[PET-OMat-S (machine-learned potential)] trigonal ordered Mo₀.₃₇₅W₀.₆₂₅N (space group P-3m1, trigonal) (remark: doubtful: the cells may differ in a second way, such as a distortion that only some of them made, so their differences needn't come from the stated change; without LO-TO splitting): highest-frequency Γ mode without LO–TO splitting = 618 cm-1
[SevenNet-l3i5 (machine-learned potential)] Pb2ZrSnO6 (space group P4/mmm) (remark: without LO-TO splitting): highest-frequency Γ mode without LO–TO splitting = 712 cm-1
[PET-OMat-S (machine-learned potential)] trigonal CCrHf (space group P3m1, trigonal) (remark: without LO-TO splitting): highest-frequency Γ mode without LO–TO splitting = 590 cm-1
[PBEsol] CsCl-type BrTl (remark: without LO-TO splitting): highest-frequency Γ mode without LO–TO splitting = 40 cm-1 [expt.: zone-centre TO phonon 43 cm⁻¹ (infrared reflectivity oscillator fit)]
[rev-vdW-DF2] TaSi (space group Fm-3m) (remark: without LO-TO splitting): highest-frequency Γ mode without LO–TO splitting = 360 cm-1
[CHGNet 0.3.0 (machine-learned potential)] CsCl-type AlRu, biaxially strained by +1% in the (111) plane (remark: without LO-TO splitting): highest-frequency Γ mode without LO–TO splitting = 168 cm-1
[rVV10] tetragonal ordered Sc₀.₅Al₀.₅N (space group P4/mmm, tetragonal) (remark: without LO-TO splitting): highest-frequency Γ mode without LO–TO splitting = 617 cm-1
[r2SCAN] TiSi2-type Al₂Ru, uniaxial [100] strain of +1% (remark: without LO-TO splitting): highest-frequency Γ mode without LO–TO splitting = 473 cm-1
[PBE] hexagonal IrRu (space group P-6m2, hexagonal), biaxially strained by -1.2% in the (0001) plane (remark: without LO-TO splitting): highest-frequency Γ mode without LO–TO splitting = 213 cm-1
[MACE-MPA-0 (machine-learned potential)] TlBiOSe (space group C2/m) (remark: without LO-TO splitting): highest-frequency Γ mode without LO–TO splitting = 354 cm-1
[PBE] GeSi3 (space group P3m1) (remark: without LO-TO splitting): highest-frequency Γ mode without LO–TO splitting = 484 cm-1 [expt.: Si0.75Ge0.25 (diamond-type random alloy, Fd-3m): highest zone-centre phonon 502 cm⁻¹ (film, 300 K, Raman scattering)]
[LDA] trigonal AlN₃ScY (space group P3m1, trigonal), uniaxial [1-100] strain of +2.4% (remark: without LO-TO splitting): highest-frequency Γ mode without LO–TO splitting = 666 cm-1